Simulation summary

With PET-MAD-S 1.6 (machine-learned potential), we obtain for SnGe3Si12 (R3m) (-0.75% biaxial strain in the (0001) plane) a volume per atom of 21.2 Å³ per atom.

Calculations on Cd3S2Te (P3m1) with PET-OMat-S (machine-learned potential) yield a volume per atom of 29.3 Å³ per atom.

Calculations on Si2GeSn (R3m) (+0.5% uniaxial strain along [0001]) with PET-MAD-S 1.6 (machine-learned potential) yield a volume per atom of 24.2 Å³ per atom.

Calculations on tetragonal PbZrO<sub>2</sub>Se (P4/mmm) with PET-OMat-S (machine-learned potential) yield a volume per atom of 19.3 Å³ per atom.

Calculations on Li2PdP2O7 (Imma) (+2.25% uniaxial strain along [100]) with PET-OMAD-S (machine-learned potential) yield a volume per atom of 12.7 Å³ per atom. In the lab, unstrained Li2PdP2O7 (Imma) shows a volume of 11.42 Å³/atom (diffraction).

With DFT-LDA, we obtain for trigonal GeInSb<sub>3</sub>Te<sub>7</sub> (P3m1) a volume per atom of 29.9 Å³ per atom.

Calculations on rhombohedral NiZrO<sub>3</sub> (R-3) with SevenNet-0 (machine-learned potential) yield a volume per atom of 11.8 Å³ per atom.

With RPBE, we obtain for tetragonal CoAl<sub>3</sub> (P4/mmm) (+2.4% strain applied along the [100] axis) a volume per atom of 14.7 Å³ per atom.

Calculations on monoclinic Ni<sub>3</sub>Sn<sub>4</sub> (C2/m) (-1% strain applied along the [001] axis) with DFT (PBEsol) yield a volume per atom of 17.4 Å³ per atom. In experiments on unstrained Ni3Sn4 (C2/m), the volume is 17.86 Å³/atom (diffraction).

With rev-vdW-DF2, we obtain for Sn5C4Ge (R3m) a volume per atom of 18.4 Å³ per atom.

Calculations on rhombohedral SnC (tin carbide) (R-3m) with DFT-LDA yield a volume per atom of 16.3 Å³ per atom.

With MACE-MPA-0+D3(BJ) (machine-learned potential), we obtain for rhombohedral MgZnGe<sub>2</sub>O<sub>6</sub> (R3) a volume per atom of 10.0 Å³ per atom.

Calculations on hexagonal TaNbW<sub>2</sub>S<sub>8</sub> (P-6m2) with DFT-LDA yield a volume per atom of 17.8 Å³ per atom.

With DFT (PBEsol), we obtain for monoclinic sodium manganese dioxide a volume per atom of 10.8 Å³ per atom. In the lab, it shows a volume of 10.70 Å³/atom (diffraction).

Calculations on SnPb3Br8 (P-6m2) with rev-vdW-DF2 yield a volume per atom of 38.1 Å³ per atom.

With MACE-MPA-0 (machine-learned potential), we obtain for orthorhombic Ni<sub>2</sub>GaAs (Pmc2<sub>1</sub>) (-2% (001) biaxial strain) a volume per atom of 13.6 Å³ per atom.